Simulation summary

| Crystal | Space group | Case | Theory | Remark | Volume per atom [A^3/atom] | measured |
|---|---|---|---|---|---|---|
| Al2Pt3Cu2 | R3m | - | EAM (force field) | doubtful: it relaxed to a cell whose proportions differ from the given one's by over 8% | 14.4 | - |
| orthorhombic Al<sub>3</sub>BAs<sub>3</sub>Sb | Amm2, #38 | uniaxial strain ε = -3% along [001] | r2SCAN | - | 21.6 | - |
| triclinic C<sub>9</sub>H<sub>6</sub>FeO<sub>8</sub> | P-1, #2 | at p = 1.5 GPa | PET-MAD-S 1.6+D3(BJ) (machine-learned potential) | - | 10.3 | C9H6FeO8 (P-1) at ambient pressure: volume 11.81 Å³/atom (100 K, diffraction) |
| Rb2VSeCl5 | I4mm | - | HSE06 | - | 28.9 | - |
| monoclinic Zr<sub>2</sub>TiPtSe<sub>8</sub> | P2/m, #10 | at p = 3 GPa | r²SCAN+D3(BJ) | - | 21.9 | - |
| orthorhombic MoPt | Pmma, #51 | - | MEAM (force field) | - | 14.8 | - |
| tetragonal CsNa<sub>2</sub>AsSe<sub>4</sub> | I-42m, #121 | - | HSE06 | - | 32.7 | - |
| tetragonal dizirconium silicide (Zr<sub>2</sub>Si) | I4/mcm, #140 | - | OFR2 | - | 19.1 | volume 19.39 Å³/atom (diffraction) |
| trigonal Co<sub>2</sub>BiCu<sub>2</sub>In | P3m1, #156 | - | PET-OMat-S (machine-learned potential) | - | 15.9 | - |
| ordered K₀.₂₅Rb₀.₇₅LiTe | I4mm | (001)-plane biaxial strain: -0.5% | PBEsol | - | 30.6 | - |
| trigonal CdZn<sub>7</sub>O<sub>8</sub> | P3m1, #156 | - | HSE06 | - | 12.5 | - |
| orthorhombic Zr<sub>2</sub>MnCu | Immm, #71 | biaxially strained by -3% in the (001) plane | MACE-MPA-0 (machine-learned potential) | - | 16.5 | - |
| tetragonal V<sub>4</sub>CrCo<sub>3</sub> | P4/mmm, #123 | biaxially strained by -2% in the (001) plane | PBEsol | - | 11.5 | - |
| tetragonal trivanadium silicide (V<sub>3</sub>Si) | I-42m, #121 | - | HSE06 | - | 13.0 | V3Si (Pm-3n): volume 13.24 Å³/atom (diffraction) |
| hexagonal SrNiSe<sub>3</sub> | P6<sub>3</sub>mc, #186 | - | PET-MAD-S 1.6 (machine-learned potential) | - | 23.1 | - |
| FeZrF6 | P4/mmm | P4/mmm order with 33% unlike pairs | PET-OMat-S (machine-learned potential) | - | 18.2 | - |
| trigonal HfTiVTe<sub>6</sub> | P3m1, #156 | - | rev-vdW-DF2 | - | 27.0 | - |
| cubic CsBaP | F-43m, #216 | - | LDA | - | 37.9 | - |
| monoclinic Hf<sub>2</sub>ZrTiN<sub>4</sub> | C2/m, #12 | uniaxial strain ε = +1% along [100] | r2SCAN | - | 11.3 | - |
| orthorhombic AgLa<sub>2</sub>O<sub>3</sub>H | Immm, #71 | - | SevenNet-l3i5 (machine-learned potential) | - | 14.8 | - |
| tetragonal Ti<sub>4</sub>Ru<sub>2</sub>NiAl<sub>9</sub> | P4mm, #99 | - | BEEF-vdW | - | 15.0 | - |
| MgCdCu4P4 | C2/m | - | PBEsol | - | 15.7 | - |
| monoclinic MgCd<sub>2</sub>Te<sub>3</sub> | Cc, #9 | uniaxial strain ε = -0.5% along [010] | r2SCAN | - | 34.7 | - |
| monoclinic KNa<sub>2</sub>Ag<sub>3</sub>O<sub>6</sub> | C2/m, #12 | - | PBEsol | - | 13.9 | - |
| rhombohedral Co<sub>2</sub>Cu<sub>5</sub>Al | R-3m, #166 | uniaxial strain ε = -1.5% along [0001] | PBEsol | - | 11.4 | - |
| tetragonal TiNi<sub>2</sub>Pt | P4/mmm, #123 | biaxially strained by +3% in the (001) plane | PET-MAD-S 1.6 (machine-learned potential) | - | 13.1 | - |
| trigonal InAl<sub>5</sub>As<sub>3</sub>P<sub>3</sub> | P3m1, #156 | - | r2SCAN | - | 22.5 | - |
| trigonal MgZn<sub>5</sub>Se<sub>2</sub>Te<sub>4</sub> | P3m1, #156 | uniaxial strain ε = +0.75% along [1-100] | r2SCAN | - | 27.5 | - |
| trigonal Pb<sub>2</sub>Hg<sub>3</sub>SnS<sub>6</sub> | P3m1, #156 | - | optB88-vdW | - | 24.1 | - |
| tetragonal Ta<sub>2</sub>RuSi<sub>2</sub> | P4/mbm, #127 | - | r2SCAN | - | 15.0 | - |
| monoclinic Y<sub>4</sub>Co<sub>2</sub>InGa<sub>3</sub> | Cm, #8 | uniaxial strain ε = +3% along [010] | r2SCAN | - | 21.1 | - |
| tetragonal PuIr<sub>2</sub>Si<sub>2</sub> | P4/nmm, #129 | uniaxial strain ε = +1.5% along [110] | MACE-MPA-0 (machine-learned potential) | not the ground state | 17.1 | - |